Computed values

Q: What does HSE06 hybrid DFT give for LiLu2CuSe4 (P2/m)?
A: The computed E_gap is 1.9 eV.

Task: estimate the r2SCAN meta-GGA result for DyHf15C16 (Im-3m) (remark: 4f levels left out).
Answer: computed E_gap 0.0 eV

Task: estimate the HSE06 hybrid DFT result for Sc4Zr3O12 (R3).
Answer: computed E_gap 5.6 eV

Q: What does HSE06 hybrid DFT give for anatase HfO2?
A: The computed E_gap is 6.1 eV.
Experimentally, HfO2 (P21/c) has a band gap of 5.9 eV.

Task: estimate the HSE06 hybrid DFT result for Sr3PbSe4 (I-43m).
Answer: computed E_gap 3.1 eV

Q: What does HSE06 hybrid DFT give for In2V3Cl8 (C2/m)?
A: The computed E_gap is 2.4 eV.

Q: What does r2SCAN+rVV10 give for ordered WTe0.5Se1.5 (Pm)?
A: The computed E_gap is 0.0 eV.

Q: What does r2SCAN meta-GGA give for Sc2HfC2I (P63/mmc)?
A: The computed E_gap is 0.0 eV.

Task: estimate the G0W0 with spin-orbit coupling result for NbCl5 (C2/m).
Answer: computed E_gap 4.2 eV
In the lab, it shows a band gap of 2.7 eV.

Task: estimate the r2SCAN+rVV10 result for CaSnGe (Cmcm).
Answer: computed E_gap 0.0 eV

Q: What does HSE06 hybrid DFT give for Zn15PtTe16 (I-42m)?
A: The computed E_gap is 0.5 eV.

Q: What does HSE06 hybrid DFT give for Li2TiN2 (I4_1/acd)?
A: The computed E_gap is 3.4 eV.